First-principles data

Calculations on Au4BaSb2 in R-3m, no. 166 with GGA-PBEsol yield a volume of 24 Å³ per atom.

Calculations on Os2Sc in Fd-3m, no. 227 with HSE yield a volume of 16 Å³ per atom.

Calculations on C14H12Cl6Si2 in P-1, no. 2 with HSE06+D3 yield a volume of 14 Å³ per atom. Measurements on it find a volume of 13.78 Å³/atom (293 K, diffraction).

With CHGNet 0.3.0 (machine-learned potential), we obtain for Ti2WZr2C5 in R-3m, no. 166 (external pressure of 12 GPa) a volume of 11 Å³ per atom.

Calculations on WUB4 in Cmmm, no. 65 (biaxially strained by +2% in the (001) plane) with PET-OMat-S (machine-learned potential) yield a volume of 11 Å³ per atom.

With PBEsol+D3, we obtain for SiNH6F in R3m (at 2 GPa) a volume of 9 Å³ per atom.

Calculations on PdCo4Fe in P3m1, no. 156 with PET-OMat-S (machine-learned potential) yield a volume of 12 Å³ per atom.

With SG4, we obtain for Ga4AuAgLa2 in Amm2, no. 38 a volume of 20 Å³ per atom.

Calculations on Cu2ThAs2 in P-3m1, no. 164 with GGA-PBEsol yield a volume of 19 Å³ per atom.

With HSE12, we obtain for Fe6InSb in P4/mmm (+1.2% biaxial strain in the (001) plane) (remark: doubtful) a volume of 15 Å³ per atom.

Calculations on Al8Ni2Nb in Immm, no. 71 (biaxially strained by +1.5% in the (100) plane) with PET-OMAD-S (machine-learned potential) yield a volume of 15 Å³ per atom.

Calculations on C11H15CuCl2N2O2 in P1, no. 1 (external pressure of 1 GPa) with PET-MAD-S 1.6+D3(BJ) (machine-learned potential) yield a volume of 9 Å³ per atom.

Calculations on SnPbAg2O4 in P-6m2, no. 187 with r²SCAN yield a volume of 17 Å³ per atom.

Calculations on Ta2O5 in C2/m (-2.4% uniaxial strain along [100]) with GGA-PBEsol yield a volume of 18 Å³ per atom. Experimentally, unstrained Ta2O5 (Pmmm) has a volume of 12.73 Å³/atom (diffraction).

Calculations on GaAlAg2Se4 in I-4, no. 82 (biaxially strained by +0.8% in the (001) plane) with PET-MAD-S 1.6 (machine-learned potential) yield a volume of 25 Å³ per atom.

With HSE, we obtain for Cu11Ru in C2/m, no. 12 a volume of 12 Å³ per atom.

Calculations on SrKSb in P4/nmm, no. 129 with HSE yield a volume of 44 Å³ per atom.

With r²SCAN, we obtain for PtBaSi3 in I4mm, no. 107 (biaxially strained by -3% in the (001) plane) a volume of 19 Å³ per atom.

Calculations on ScLu3Ge4 in Cm, no. 8 with MACE-MPA-0 (machine-learned potential) yield a volume of 21 Å³ per atom.

With AM05, we obtain for Cd2SSe in P4/mmm, no. 123 a volume of 21 Å³ per atom.

With SevenNet-0 (machine-learned potential), we obtain for OsCs2Cl2Br4 in I4/mmm, no. 139 a volume of 36 Å³ per atom.

Calculations on CdLi2SiS2Se2 in Fmm2, no. 42 with MACE-MPA-0 (machine-learned potential) yield a volume of 23 Å³ per atom.

Calculations on Ga3In2As3Sb2 in R3m, no. 160 with GGA-PBEsol yield a volume of 27 Å³ per atom.

With PET-MAD-S 1.6 (machine-learned potential), we obtain for Ga2In3As3Sb2 in I-4m2, no. 119 (-0.8% [100] uniaxial strain) a volume of 28 Å³ per atom.